formula & symmetry & case & measured & theory & remark & result \\
\hline
HfWO$_{4}$ & Cmmm & - & - & r2SCAN & - & ΔE$_{f}$ -2.68 eV per atom \\
silver aluminum selenide & P3m1 & -1.5% uniaxial deformation along [1$\bar{1}$00] & unstrained AgAlSe2 (I-42d): volume = 23.83 Å³/atom (diffraction) & PBEsol+D3(BJ) & - & mean atomic volume 20.0 Å³ per atom \\
Cd2SiGeN4 & I-4 & - & - & vdW-DF3-opt1 & - & direction-averaged hole mass m$_{h}$ (harmonic mean) 1.067 m₀; highest phonon frequency at q = 0 for the cell used in the calculation 825.0 1/cm; mixing energy relative to CdGeN$_{2}$ and CdSiN$_{2}$ in the I$\bar{4}$2d structure 4.230 meV per atom \\
La6N4SO & C2/m & - & - & r²SCAN-L & - & DOS within ~0.4 eV of E$_{F}$ 0.265 states/eV per atom \\
C1 N3 Ta3 W1 & #6 & - & - & PBEsol & - & DOS within ~0.2 eV of E$_{F}$ 0.067 states/eV per atom; modulus of rigidity (Hill average) 259.4 GPa; Hill Young's modulus E$_{H}$ 630.7 GPa; Poisson's ratio (Hill) 0.216; longitudinal wave velocity of the polycrystalline aggregate 6.833 km/s; isotropic aggregate V$_{S}$ 4.113 km/s \\
AlB$_{4}$N$_{5}$ & Imm2 & +1% isotropic strain within the (001) plane & - & r2SCAN & - & mean atomic volume 6.8 Å³ per atom \\
ordered Cs$_{0.2}$K$_{0.8}$H & C2/m & - & - & sX-LDA & - & calculated E$_{g}$ 3.20 eV \\
TiNb$_{2}$Al$_{9}$ & Fmmm & - & - & PET-MAD-S 1.6 (machine-learned potential) & - & bulk elastic modulus 114 GPa \\
lead sesquioxide & P2$_{1}$/c & at 16 gigapascals & - & PBEsol & doubtful & ⟨ε$_{∞}$⟩ 8.011; n$_{∞}$ (orientational average) 2.830 \\
GaInAsSb & P3m1 & +1.5% biaxial strain in the (11-20) plane & - & BEEF-vdW & - & strain energy 3.681 meV per atom; mean in-plane normal stress in the tension-positive convention 1.321 GPa \\
Zr$_{2}$InMg & P4/mmm & - & - & r2SCAN & - & phonon-limited in-plane resistivity ρ$_{ab}$ at 300 K 26.10 μΩ-cm; phonon-limited resistivity along the c axis at 300 K 71.79 μΩ-cm; λ$_{ep}$ 0.498; electron mean free path λ (300 K) 4.670 nm \\
Pb$_{3}$Zn$_{3}$Te$_{5}$Se & Cm & - & - & HSE06 & doubtful: it includes the strain energy of another functional's geometry & mixing energy relative to PbZnSe$_{2}$ and PbZnTe$_{2}$ in the R3m structure -5.073 meV per atom \\
TaVCu$_{6}$Zn$_{4}$ & I4/mmm & - & - & MACE-MPA-0 (machine-learned potential) & without LO-TO splitting & top zone-centre optical mode 209 1/cm \\
TiPdPtGa & F-43m & - & - & r2SCAN & - & ΔE$_{f}$ -0.79 eV per atom \\
Co$_{3}$PdGeSi$_{3}$ & R3 & - & - & r2SCAN & - & theoretical density 7.777 g/cm³; ⟨d$_{NN}$⟩ 2.339 angstrom; unit cell dimension a 6.377 angstrom; unit cell dimension c 8.004 angstrom; average of the 13 shortest interatomic distances from the Pd site 2.622 angstrom \\
nickel diselenide & P$\bar{3}$m1 & - & - & OFR2 & - & DOS within ~0.4 eV of E$_{F}$ 0.467 states/eV per atom \\
Mg2NiCu & Fm-3m & - & - & revTPSS & - & mean atomic volume 14.3 Å³ per atom \\
PdGa & P2$_{1}$3 & - & - & r²SCAN+rVV10 & - & DOS within ~0.2 eV of E$_{F}$ 0.257 states/eV per atom \\
potassium hydrosulfide & P2$_{1}$/m & - & - & DD-RSH-CAM & - & calculated direct gap E$_{g}$,dir 6.042 eV \\
Ti$_{4}$NiAl & I422 & - & - & LDA & - & DOS within ~0.2 eV of E$_{F}$ 1.384 states/eV per atom \\
CsErTe$_{2}$ & R$\bar{3}$m & - & - & MACE-MPA-0 (machine-learned potential) & not the ground state & lowest zone-centre optic mode frequency (negative when imaginary) 45.54 1/cm \\
Mg3Zr2TiPd6 & Immm & - & - & r2SCAN & - & average distance from Ti to its 8 nearest neighbors 2.719 angstrom \\
TiPdAg2 & Pmmn & - & - & r2SCAN & - & theoretical density 9.527 g/cm³; ⟨d$_{NN}$⟩ 2.700 angstrom; unit cell dimension a 4.694 angstrom; b-axis lattice constant 5.412 angstrom; unit cell dimension c 5.077 angstrom; average of the 12 shortest interatomic distances from the Ag site 2.850 angstrom \\
YScGa$_{2}$N$_{4}$ & P4mm & - & - & HSE06 & - & theoretical density 5.973 g/cm³; ⟨d$_{NN}$⟩ 2.020 angstrom; unit cell dimension a 3.272 angstrom; unit cell dimension c 8.554 angstrom; average of the 6 shortest interatomic distances from the Ga site 2.212 angstrom \\
YAu$_{5}$ & P$\bar{6}$2m & - & - & HISS & doubtful: the average over energy may be far from the value at the Fermi level itself, and can even change the other way & DOS within ~0.2 eV of E$_{F}$ 0.345 states/eV per atom \\
HfSi2GeO8 & Cmm2 & - & - & LDA & doubtful: it includes the strain energy of another functional's geometry & ΔE$_{f}$ -2.97 eV per atom \\
MgIn$_{2}$SnN$_{4}$ & I$\bar{4}$2m & - & - & PET-OMat-S (machine-learned potential) & - & elastic constant C$_{44}$ 86.56 GPa; Poisson's ratio (Hill) 0.284; longitudinal wave velocity of the polycrystalline aggregate 5.818 km/s; isotropic aggregate V$_{S}$ 3.195 km/s; Debye temperature from elastic wave velocities 427.9 K \\
Cd$_{9}$Li & P4/mmm & using the Ag$_{9}$Li cell parameters & - & PBEsol & without LO-TO splitting & top zone-centre optical mode 472 1/cm \\
Cd$_{5}$MgSe$_{4}$Te$_{2}$ & P3m1 & - & - & PBEsol & - & mean atomic volume 29.7 Å³ per atom \\
In$_{2}$AlP$_{3}$ & Cm & - & - & PBEsol & - & theoretical density 4.805 g/cm³; ⟨d$_{NN}$⟩ 2.433 angstrom; unit cell dimension a 5.361 angstrom; b-axis lattice constant 5.176 angstrom; unit cell dimension c 8.865 angstrom; lattice parameter β (conventional cell) 100.9 degrees \\
ordered In$_{0.8}$Ga$_{0.2}$As & Imm2 & -1% uniaxial deformation along [100] & - & r2SCAN & - & lowest zone-centre optic mode frequency (negative when imaginary) 47.06 1/cm \\
Ba$_{4}$Pt$_{2}$ZnCuSb$_{4}$ & Imm2 & -3% uniaxial deformation along [001] & - & r2SCAN & - & mean atomic volume 29.7 Å³ per atom \\